Computed values

According to DFT (PBE), BaCaTi2O6 in P4/mmm ((110) plane strained biaxially by -1.6%) has a calculated band gap of 1.82 eV. At the DFT (r2SCAN) level, ZrTi3Si2Ge2 in Pm ((010) plane strained biaxially by -0.8%) shows a calculated band gap of 0.00 eV. At the HSE06@PBE level, SiO2 in P6222 ((10-10) plane strained biaxially by -3%) shows a calculated band gap of 7.43 eV. Experimentally, unstrained SiO2 (phase not stated) has a band gap of 9.0 eV (indirect). At the DFT (PBEsol) level, CrTi2HfN4 in Pmmm ((001) plane strained biaxially by +1%) shows a calculated band gap of 0.00 eV. At the optB88-vdW level, Co2Cu2AlGaAs2 in Pm (+2.4% biaxial strain in the (100) plane, other dimensions held) shows a calculated band gap of 0.00 eV. According to rev-vdW-DF2, InScO3 in P63/mmc has a calculated band gap of 2.37 eV. According to hybrid DFT (HSE06), sphalerite (ZnS) has a calculated band gap of 3.22 eV. As measured, it has a band gap of 3.54 eV (sphalerite, 298 K). According to DFT (LDA), a sheet of HfSe2 (+1.6% uniaxial strain in its plane, at right angles to a shortest lattice vector) (remark: doubtful) has a calculated band gap of 0.34 eV. According to DFT (PBEsol), InGa2P3 in Imm2 (biaxially strained by +2% in the (001) plane, cell otherwise fixed) has a calculated band gap of 0.98 eV. According to DFT (PBE), Mn3Co6Ga2Ge in P-3m1 (uniaxial strain ∥ [11-20]: -4.5%) has a calculated band gap of 0.00 eV. At the HSE06@PBE level, Si3C5 in P-43m ((001) plane strained biaxially by -2.25%) shows a calculated band gap of 2.04 eV. At the DFT (PBEsol) level, Fe3NiB2 in Fmm2 ((001) plane strained biaxially by +1%) shows a calculated band gap of 0.00 eV. According to rVV10, ordered Mo0.5W0.5Te2 in C2/m (-1.5% strain along the [010] axis, no transverse cell relaxation) has a calculated band gap of 0.74 eV. At the WC level, TaNbCN in R3m (+6.75% [1-100]/[0001] shear strain) shows a calculated band gap of 0.00 eV. According to GW (G0W0@PBE), cubic SrSnO3 in Pm-3m has a calculated band gap of 2.99 eV. In the lab, SrSnO3 (Pnma) shows a band gap of 3.88 eV (powder, optical absorption edge). According to DFT (PBEsol), CsNaPb2F6 in R3 has a calculated band gap of 3.70 eV.